Q: What does PBE give for CsLu₇S₁₁ (Cmce)?
A: The formation energy is -2.01 eV/atom.

Q: What does r²SCAN give for Be₂SiO₄ (R3̄) (remark: of the electrons alone, at long wavelengths)?
A: The refractive index is 1.66 and the birefringence is 0.0144.
As measured, it has a refractive index of 1.654 (phenacite, at 589 nm, single listed index) and a size of the birefringence of 0.016 (phenakite, single crystal, at 589 nm).

Q: What does HISS give for rock-salt MnO (Fm-3m) (on the r2SCAN+U structure)?
A: The calculated band gap is 4.05 eV.
In experiments on it, the band gap is 3.6 eV.

Q: What does B3LYP give for greenockite (CdS)?
A: The formation energy is -0.83 eV/atom.
When CdS (P63mc) is measured, the formation enthalpy is -34 kcal/mol.

Task: estimate the revTPSS result for CeNiC₂ (Amm2).
Answer: spin moment of Ce 0.46 μB
As measured, it has an ordered moment of 0.25 μB (orthorhombic CeNiC2 type, for Ce, neutron diffraction).

Task: estimate the SCAN result for sigma-Ta2Al (P42/mnm).
Answer: volume 16.6 Å³/atom

Q: What does HISS give for CsB₃O₅ (P2₁2₁2₁) (single point on the r2SCAN geometry)?
A: The calculated band gap is 8.11 eV.
When it is measured, the optical gap is 7.42 eV (absorption edge).

Task: estimate the vdW-DF2 result for rocksalt LiF (remark: without LO-TO splitting).
Answer: highest zone-center phonon frequency 266 cm-1
As measured, it has a highest zone-centre phonon of 305.2 cm⁻¹.